DFT results

Compound  Symmetry  Case  measured  Method  Remark  Result
ordered Ga0.125Al0.875As0.5Sb0.5  R3m, No. 160  -  -  HISS  -  computed largest gap near EF 1.391 eV; computed occupied-unoccupied gap 1.391 eV
In3Se2S  C2/m, No. 12  neutral S-on-Se antisite defect (site 2 of 2), supercell size: 36 atoms  -  HSE06+D3(BJ)  -  computed largest gap near EF 1.848 eV; computed occupied-unoccupied gap 1.848 eV
Ba2LaNbO6  C2/m, No. 12  S replacing O (5-fold site), sublattice concentration 1/24  -  HSE06  -  computed largest gap near EF 4.195 eV; computed occupied-unoccupied gap 4.195 eV
Fr2AgInCl6  Fm-3m, No. 225  O replacing Cl, sublattice concentration 1/24  -  HSE06  doubtful: the run may have ended in a false, metastable or unconverged electronic or spin state  computed largest gap near EF 2.054 eV; computed occupied-unoccupied gap 0.000 eV; largest atomic spin magnetic moment 0.807 μB
NaAl23N24  R3, No. 146  -  -  r2SCAN+rVV10  -  computed largest gap near EF 3.752 eV; computed occupied-unoccupied gap 0.000 eV
Li4Sr3Si2N6  C2/m, No. 12  P replacing N (7-fold site), sublattice concentration 1/18  -  PBEsol  -  computed largest gap near EF 1.998 eV; computed occupied-unoccupied gap 1.998 eV
YAP (yttrium orthoaluminate)  -  Hg replacing Al, sublattice concentration 1/8  -  PBEsol  -  computed largest gap near EF 3.798 eV; computed occupied-unoccupied gap 0.180 eV
InAl4P4As  R3m  -  -  GW (G₀W₀@PBEsol)  -  computed largest gap near EF 1.632 eV; computed occupied-unoccupied gap 1.632 eV
Mg2CdHg4Te7  Cm, No. 8  -  -  HSE06  -  computed largest gap near EF 0.590 eV; computed occupied-unoccupied gap 0.590 eV
Zn4SSe2Te  Amm2  neutral Zn vacancy (next to 2 S and 2 Se), 32-atom cell  -  TASK  -  computed largest gap near EF 2.624 eV; computed occupied-unoccupied gap 0.000 eV
yttrium indium oxide  P63cm, No. 185  Pd replacing In, sublattice concentration 1/6  undoped YInO3 (P63cm): band gap 3.8 eV (powder, diffuse reflectance edge)  HSE06  -  computed largest gap near EF 2.096 eV; computed occupied-unoccupied gap 2.096 eV; total spin magnetic moment of the cell 1 μB; largest atomic spin magnetic moment 0.601 μB
cesium strontium fluoride  Pm-3m, No. 221  S replacing F, sublattice concentration 1/21  -  r2SCAN  -  computed largest gap near EF 4.030 eV; computed occupied-unoccupied gap 1.038 eV
In4Ga3As7  P1, No. 1  neutral As vacancy (site 2 of 7), supercell size: 28 atoms  -  HSE06  -  computed largest gap near EF 0.267 eV; computed occupied-unoccupied gap 0.000 eV
Mg3Cd3S2Te4  P1, No. 1  neutral Mg vacancy (site 3 of 3), supercell size: 36 atoms  -  PBEsol  -  computed largest gap near EF 1.156 eV; computed occupied-unoccupied gap 0.000 eV
Ga5AlP2Sb4  P1, No. 1  neutral P-on-Sb antisite defect (next to 4 Ga), supercell size: 24 atoms  -  LDA  -  computed largest gap near EF 0.241 eV; computed occupied-unoccupied gap 0.241 eV
Pb3SnS4  Pm  neutral S vacancy (site 4 of 4), 32-atom cell  -  HSE06  -  computed largest gap near EF 0.269 eV; computed occupied-unoccupied gap 0.269 eV